Computed values

Formula, Symmetry, System, experimental value, Theory, Volume [Å³/atom]
wurtzite CdS, P63mc, +2% biaxial strain in the (0001) plane, unstrained CdS (P63mc): volume = 25.12 Å³/atom (diffraction), Stillinger-Weber (force field), 25.6
Ga₃InN₂Sb₂, "Cm, #8", -, -, PBEsol, 19.7
In3Al3As2Sb4, Cm, +1.5% uniaxial strain along [001], -, PBE, 31.1
InB₃N₂P₂, "P-6m2, #187", -, -, rev-vdW-DF2, 15.2
LiNaSb₂Se₄, "Cm, #8", -, -, PBEsol, 24.3
Mo₂Zr₂C₃Si, "P6₃mc, #186", uniaxially strained by -2% along [0001], -, PBEsol, 12.5
RuTiBa₂O₆, "P4/mmm, #123", -, -, MACE-MPA-0 (machine-learned potential), 13.3
ordered HgSe₀.₂₅Te₀.₇₅, "P-43m, #215", -, -, r²SCAN, 34.1
ordered Si₀.₃₇₅Ge₀.₆₂₅, "P-43m, #215", -, -, CHGNet 0.3.0 (machine-learned potential), 22.6
Cu₃Ni, "Pmmm, #47", -, -, MACE-MPA-0 (machine-learned potential), 11.7
ordered Sn₀.₁Ge₀.₇Si₀.₂, "R3m, #160", -, -, PBE, 24.3
TiZrBa₂O₆, "Fm-3m, #225", at 15 GPa, -, rigid-ion Morse (force field), 12.7
Al₆ZnPd, "Pmmm, #47", uniaxially strained by -3% along [100], -, PET-MAD-S 1.6 (machine-learned potential), 15.0
CuAu-type NiPt, -, at 8 GPa, -, PBEsol, 12.4
ZrZnSi, P-62m, -, -, r²SCAN, 16.5
Pd₃PtSi₄, "P4mm, #99", -, -, PBE, 14.6